First-principles data

Within rVV10, copper aluminum ditelluride [#6] is found to have an average volume per atom of 27.0 Å³ per atom.
Mg<sub>2</sub>Zn<sub>3</sub>S<sub>5</sub> [#5] was studied in MACE-MPA-0+D3(BJ) (machine-learned potential), where its average volume per atom equals 20.6 Å³ per atom.
Rb<sub>3</sub>CoH<sub>6</sub> [#225] was studied in PBEsol, where its average volume per atom equals 14.9 Å³ per atom.
TaMoO<sub>4</sub> [#109] was studied in PET-OMat-S (machine-learned potential) (remark: doubtful: it relaxed to a cell whose proportions differ from the given one's by over 8%), where its average volume per atom equals 12.4 Å³ per atom.
Within PET-OMat-S (machine-learned potential), Ca2Au2PSb [P3m1] is found to have an average volume per atom of 23.7 Å³ per atom.
Within WC, Mo<sub>2</sub>Mn<sub>2</sub>VCo [#12] is found to have an average volume per atom of 12.3 Å³ per atom.
Within PBEsol, PtPdNi<sub>2</sub> [#160] is found to have an average volume per atom of 12.9 Å³ per atom.
Within r²SCAN, Ba3In2O5Se [P4/mmm] is found to have an average volume per atom of 19.0 Å³ per atom.
LaRhPdGa2 [P4/nmm] was studied in r2SCAN+SOC, where its average volume per atom equals 19.2 Å³ per atom.
Cs<sub>3</sub>Cl<sub>2</sub>Br [#164] was studied in r²SCAN, where its average volume per atom equals 44.8 Å³ per atom.
Within r2SCAN+rVV10, V3C2 [Cmcm] is found to have an average volume per atom of 9.6 Å³ per atom.
Within r²SCAN, BeCu<sub>3</sub>Se<sub>2</sub>Te<sub>2</sub> [#5] is found to have an average volume per atom of 21.7 Å³ per atom.
Within optPBE-vdW, AgZn2GaSe4 [Fmm2] is found to have an average volume per atom of 25.0 Å³ per atom.
PdSi2 [Pnnm] was studied in HSE06, where its average volume per atom equals 15.6 Å³ per atom.
SrRhAs [#198] was studied in r²SCAN, where its average volume per atom equals 23.2 Å³ per atom.
In experiments on AlAsO4 (P3121), the volume is 13.66 Å³/atom (diffraction). aluminum arsenate [#4] was studied in PBEsol, where its average volume per atom equals 16.7 Å³ per atom.
Within optPBE-vdW, Ni3AgCu4 [Pmm2] is found to have an average volume per atom of 12.4 Å³ per atom.
Within PBEsol, AgTeSe<sub>4</sub> [#13] is found to have an average volume per atom of 26.4 Å³ per atom.
CsRbSc<sub>2</sub>S<sub>4</sub> [#6] was studied in r2SCAN+rVV10, where its average volume per atom equals 24.8 Å³ per atom.
Within r²SCAN, CsRbMg2P2 [P4mm] is found to have an average volume per atom of 28.1 Å³ per atom.
LiZrRhPb [F-43m] was studied in r²SCAN, where its average volume per atom equals 17.4 Å³ per atom.
Within SevenNet-l3i5 (machine-learned potential), Ba<sub>2</sub>Mg<sub>2</sub>P<sub>2</sub>O [#139] is found to have an average volume per atom of 23.0 Å³ per atom.
Within r²SCAN, Y<sub>6</sub>CoBi<sub>2</sub> [#189] is found to have an average volume per atom of 27.8 Å³ per atom.
Within PBEsol, MnAg<sub>8</sub> [#139] is found to have an average volume per atom of 16.4 Å³ per atom.